DFT results

Formula & Space group & Functional & Bulk modulus [GPa] & measured \\
\hline
Sr2N & R-3m & r2SCAN+rVV10 & 28 & bulk modulus = 33 GPa (synchrotron powder XRD in a diamond-anvil cell at room temperature) \\
As7PO20 & P1 & DFT-r2SCAN & 109 & - \\
monoclinic Hf6 N10 Sc1 Ti1 & Cm & DFT-r2SCAN & 234 & - \\
Sc2CI2 & P-3m1 & r2SCAN+rVV10 & 44 & - \\
cubic Al1 Ba1 Ca1 O6 Ta1 & F-43m & DFT-r2SCAN & 177 & - \\
In2Se3 & P-3m1 & r2SCAN+rVV10 & 35 & In2Se3 (beta' (monoclinic, layered), C2/m): bulk modulus = 41.7 GPa (powder, synchrotron XRD in diamond anvil cell) \\
orthorhombic Ce2 O9 Sr6 & Cmcm & DFT-r2SCAN & 96 & - \\
orthorhombic Ca5 Ge6 La5 & Amm2 & DFT-r2SCAN & 48 & - \\
columbite-type MgV2O6 & Pbcn & DFT-r2SCAN & 149 & - \\
rhombohedral C1 N3 Zr4 & R-3m & DFT-r2SCAN & 253 & - \\
orthorhombic Ca3 Ni1 P2 & Pnma & DFT-r2SCAN & 60 & - \\
rhombohedral Ca3(AsO4)2 (calcium arsenate) & R-3m & DFT-r2SCAN & 107 & - \\
Ca3Mo2Si3O12 & Ia-3d & r2SCAN+U & 146 & - \\
tetragonal P1 Pt5 Sn1 & P4/mmm & DFT-r2SCAN & 220 & - \\
Cu24Ge7Se & Imm2 & DFT-PBEsol & 145 & - \\
monoclinic Hf20 N40 Zn19 & Cm & DFT-r2SCAN & 191 & - \\
HfTi3N & Pmn21 & DFT-r2SCAN & 143 & - \\
tetragonal Al1 Fe3 N4 & P-4m2 & DFT-r2SCAN & 181 & - \\
monoclinic Cu7 N16 Se12 Zr16 & Pm & DFT-r2SCAN & 142 & - \\
monoclinic Co1 O10 P2 Ti2 & P21/c & r2SCAN+U & 105 & - \\
tetragonal Ca1 Ge3 Ni1 & I4mm & DFT-r2SCAN & 88 & - \\
rhombohedral B2 Ca1 N4 Sr2 & R-3m & DFT-r2SCAN & 81 & - \\
monoclinic Ag1 Bi6 Cl5 S19 Zr6 & P21/m & r2SCAN+rVV10 & 28 & - \\
cubic Co1 Sb1 Sc1 & F-43m & DFT-r2SCAN & 94 & - \\